Computed values

orthorhombic Sr$_{2}$BeO$_{3}$ in Cmce, orthorhombic by r2SCAN meta-GGA → density 4.85 g/cc, signed distance to the hull of all other phases (positive above) 15 meV per atom, cohesive energy 5.62 eV atom⁻¹
orthorhombic Si$_{2}$ON$_{2}$ (disilicon dinitride oxide) in Cmc2$_{1}$, orthorhombic by r2SCAN+rVV10 → formation energy from the elements -1.87 eV atom⁻¹; vs expt.: formation enthalpy -887.5 kJ/mol (sinoite, 298.15 K)
tetragonal Cu$_{3}$SbTe$_{4}$ in I$\bar{4}$2m, tetragonal by r2SCAN meta-GGA → density 6.13 g/cc, signed distance to the hull of all other phases (positive above) 11 meV per atom, cohesive energy 3.00 eV atom⁻¹, electronic DOS g(E$_{F}$) 0.26 per eV per atom
niobium tin carbide MAX phase by r2SCAN meta-GGA → formation energy from the elements -0.49 eV atom⁻¹
layered perovskite Sr2RuO4 in I4/mmm by r2SCAN+DMFT at 600 K → magnetic-ion contribution to the states at the poorer edge of the DMFT gap (0 if there is no gap or a wide band sets it) 0.00 %
monoclinic Tl$_{2}$Hg$_{3}$Te$_{4}$ in C2/c, monoclinic by HSE06 with spin-orbit coupling → ΔE$_{g}$ (smallest vertical gap minus band gap, HSE06 with SOC) 0.00 eV, HSE06 energy gap without minus with spin-orbit interaction 0.18 eV
hexagonal Au$_{5}$Tl in P6/mmm, hexagonal, (10$\bar{1}$1) facet by r2SCAN meta-GGA → surface energy per unit area 0.73 J/m2
rhombohedral InSnTe in R$\bar{3}$m, rhombohedral by r2SCAN+rVV10 → formation energy from the elements -0.28 eV atom⁻¹
triclinic CaCu$_{2}$V$_{2}$O$_{8}$ in P$\bar{1}$, triclinic by r2SCAN+U → net magnetic moment μ 0.00 μ_B/atom
cubic Ca$_{6}$NbO$_{8}$ in Fm$\bar{3}$m, cubic by r2SCAN meta-GGA → density 3.58 g/cc, signed distance to the hull of all other phases (positive above) 53 meV per atom, cohesive energy 5.92 eV atom⁻¹
monoclinic Sn$_{5}$Se$_{6}$ in C2/m, monoclinic, (131) facet by r2SCAN meta-GGA → surface energy per unit area 0.19 J/m2
hexagonal Co$_{5}$Si$_{3}$ in P6$_{3}$/mcm, hexagonal by r2SCAN meta-GGA → net magnetic moment μ 0.59 μ_B/atom
tetragonal Ba$_{3}$PbCl$_{4}$F$_{4}$ in P4mm, tetragonal by GW (G0W0 from HSE06) → calculated band gap 7.94 eV
clinohedrite (CaZnSiO$_{4}$·H$_{2}$O) by r2SCAN+rVV10 → atomic volume 10.6 Å³/atom; vs expt.: volume 10.78 Å³/atom (diffraction)
tetragonal Mg$_{3}$MnO$_{4}$ in I4/mmm, tetragonal, (100) facet by r2SCAN+U → surface energy per unit area 0.97 J/m2
orthorhombic Co$_{3}$Zn$_{5}$ in Cmmm, orthorhombic by r2SCAN meta-GGA → elastic shear modulus 56 GPa, tensile modulus 147 GPa
natisite-type lithium vanadyl silicate by r2SCAN+U → elastic shear modulus 68 GPa, tensile modulus 169 GPa
rock-salt KCl in Fm-3m by r2SCAN meta-GGA → r2SCAN-calculated ε$_{inf}$ 2.25; vs expt.: electronic permittivity 2.221 (at 589 nm, at sodium D line, not extrapolated to infinite wavelength)
Fe2TcAl in Fm-3m, (311) surface by r2SCAN meta-GGA → work function Φ 4.25 eV
tetragonal Sr$_{2}$RuNbO$_{6}$ in I4/m, tetragonal by PBEsol+DMFT at 600 K, paramagnetic → max. local √⟨m_z²⟩ (DMFT) 1.40 Bohr magnetons, max. long-lived local moment m$_{z}$ (DMFT, PM phase) 0.84 Bohr magnetons, DMFT gap in the paramagnetic phase 0.0 eV
tetragonal SrRuO$_{4}$ in I4$_{1}$/a, tetragonal by r2SCAN+DMFT at 600 K, paramagnetic → max. local √⟨m_z²⟩ (DMFT) 1.94 Bohr magnetons, max. long-lived local moment m$_{z}$ (DMFT, PM phase) 1.27 Bohr magnetons
calcite-type aluminum orthoborate in R$\bar{3}$c, rhombohedral by r2SCAN meta-GGA → net magnetic moment μ 0.00 μ_B/atom
monoclinic BaP$_{3}$ in C2/m, monoclinic by r2SCAN+rVV10 → density 3.95 g/cc, signed distance to the hull of all other phases (positive above) 31 meV per atom, cohesive energy 4.03 eV atom⁻¹
orthorhombic TlHgSbTe$_{3}$ in Cmc2$_{1}$, orthorhombic by HSE06 hybrid DFT → calculated band gap 0.68 eV